## cubic LaB$_6$ [Pm$\bar{3}$m]
HSE06 results
atomic volume: 10.1 Å3/atom
expt.: volume = 10.26 Å³/atom (diffraction)

## monoclinic C$_5$Cl$_3$MnO$_5$Sn [P2$_1$/c], -2% (001) biaxial strain
r2SCAN+rVV10 results
atomic volume: 18.3 Å3/atom
expt.: unstrained C5Cl3MnO5Sn (P21/c): volume = 20.69 Å³/atom (diffraction)